Task: estimate the r²SCAN result for trigonal Ta<sub>2</sub>Nb [P-3m1].
Answer: heat of formation -0.01 eV per atom

Task: estimate the r²SCAN+D4 result for trigonal Bi<sub>4</sub>SiTe<sub>7</sub> [P-3m1].
Answer: heat of formation -0.17 eV per atom

Q: What does r²SCAN give for tetragonal Co<sub>2</sub>VSi [I4/mmm] (ISPIN = 1)?
A: The heat of formation is -0.33 eV per atom.

Q: What does r²SCAN give for monoclinic HfTi<sub>5</sub>C<sub>4</sub> [C2/m]?
A: The heat of formation is -0.82 eV per atom.

Q: What does r²SCAN+rVV10 give for Sb2POF13 [P21/c]?
A: The heat of formation is -2.53 eV per atom.

Q: What does r²SCAN+rVV10 give for HoBiS3 [Pnma]?
A: The heat of formation is -1.40 eV per atom.

Task: estimate the GGA-PBEsol result for antiperovskite La<sub>3</sub>AlN [Pm-3m].
Answer: heat of formation -0.79 eV per atom

Task: estimate the r²SCAN result for orthorhombic CdAl<sub>4</sub>Sb<sub>4</sub>S [Imm2].
Answer: heat of formation -0.39 eV per atom

Q: What does r²SCAN give for orthorhombic LaTaON<sub>2</sub> [Fmmm]?
A: The heat of formation is -2.20 eV per atom.

Q: What does r²SCAN+rVV10 give for ferroelectric LiTaO3 [R3c]?
A: The heat of formation is -2.98 eV per atom.
Experimentally, LiTaO3 (R3c) has a formation enthalpy of -1416 kJ/mol (rhombohedral, powder, 298 K, oxide melt solution calorimetry with thermochemical cycle).

Q: What does r²SCAN give for trirutile-type Bi<sub>2</sub>MgO<sub>6</sub> (ISPIN = 1)?
A: The heat of formation is -1.39 eV per atom.

Q: What does r²SCAN give for tetragonal Ti<sub>8</sub>MnCu<sub>3</sub> [P4/mmm]?
A: The heat of formation is -0.09 eV per atom.

Q: What does r²SCAN+rVV10 give for monoclinic RbLiMoO<sub>4</sub> [Cc]?
A: The heat of formation is -2.32 eV per atom.

Q: What does r²SCAN give for Sc6As5Te [C2/m]?
A: The heat of formation is -1.57 eV per atom.

Task: estimate the r²SCAN result for CaCuP [P63/mmc].
Answer: heat of formation -1.00 eV per atom

Q: What does r²SCAN give for orthorhombic BaCaTi<sub>2</sub>O<sub>6</sub> [Amm2]?
A: The heat of formation is -3.41 eV per atom.

Task: estimate the r²SCAN result for triclinic Ba<sub>5</sub>Ir<sub>4</sub>VO<sub>18</sub> [P1].
Answer: heat of formation -1.86 eV per atom

Q: What does HSE give for orthorhombic perovskite SrZrO<sub>3</sub> [Pnma]?
A: The heat of formation is -3.42 eV per atom.
Measurements on SrZrO3 (Pnma) find a formation enthalpy of -1767.3 kJ/mol, or -3.6634 eV/atom (298 K).

Q: What does r²SCAN+rVV10 give for Mg3Te2Se [Cc]?
A: The heat of formation is -1.16 eV per atom.

Q: What does r²SCAN give for Sc2FeSi2 [C2/m]?
A: The heat of formation is -0.72 eV per atom.

Task: estimate the HSE result for orthorhombic perovskite KNbO<sub>3</sub>.
Answer: heat of formation -2.60 eV per atom
Measurements on KNbO3 (Amm2) find a formation enthalpy of -1336 kJ/mol (orthorhombic perovskite, powder, 298 K, oxide melt solution calorimetry with thermochemical cycle).

Q: What does r²SCAN+U give for FeCr(PO4)2 [P21/m]?
A: The heat of formation is -2.32 eV per atom.

Task: estimate the r²SCAN result for tetragonal Ag<sub>3</sub>SiTe<sub>4</sub> [I-42m].
Answer: heat of formation -0.09 eV per atom

Task: estimate the r²SCAN result for monoclinic Ta<sub>2</sub>NbSe<sub>2</sub>S<sub>4</sub> [Cm].
Answer: heat of formation -1.13 eV per atom